{"compound": "Ba4Zr3SnO12", "space_group": "No. 123", "system": "-1% isotropic strain within the (001) plane", "method": "rigid-ion Morse (force field)", "volume [Å³ per atom]": 14}
{"compound": "GaAl2N3", "space_group": "Cm", "system": "Cm order with 50% unlike pairs", "method": "PBE", "volume [Å³ per atom]": 11}
{"compound": "LiCdCrF6", "space_group": "No. 163", "method": "PBE+U", "volume [Å³ per atom]": 13}
{"compound": "Sr2TiNbO6", "space_group": "No. 123", "method": "MACE-MPA-0 (machine-learned potential)", "volume [Å³ per atom]": 13}
{"compound": "niobium(III) nitride (NbN)", "space_group": "No. 109", "method": "PBEsol", "volume [Å³ per atom]": 11, "experimental value": "NbN (Fm-3m): volume = 10.52 Å³/atom (diffraction)"}
{"compound": "Li2MgMnPd4", "space_group": "R-3m", "method": "PET-OMat-S (machine-learned potential)", "volume [Å³ per atom]": 15}
{"compound": "2H-gallium monophosphide", "method": "PBE", "volume [Å³ per atom]": 21, "experimental value": "GaP (F-43m): volume = 20.24 Å³/atom (diffraction)"}
{"compound": "rhombohedral potassium metaniobate", "method": "r2SCAN", "volume [Å³ per atom]": 13, "experimental value": "KNbO3 (P4mm): volume = 12.98 Å³/atom (diffraction)"}
{"compound": "platinum disulphide (PtS2)", "space_group": "No. 164", "method": "PBE+D3(BJ)", "volume [Å³ per atom]": 17, "experimental value": "volume = 18.26 Å³/atom (diffraction)"}
{"compound": "indium mononitride (InN)", "space_group": "No. 216", "method": "PBEsol", "volume [Å³ per atom]": 15, "experimental value": "InN (P63mc): volume = 15.39 Å³/atom (diffraction)"}
{"compound": "Pb6S5Se", "space_group": "C2/m", "method": "PET-OMAD-S (machine-learned potential)", "volume [Å³ per atom]": 26}
{"compound": "Ti4VCN4", "space_group": "No. 71", "method": "GFN1-xTB (tight binding)", "volume [Å³ per atom]": 9}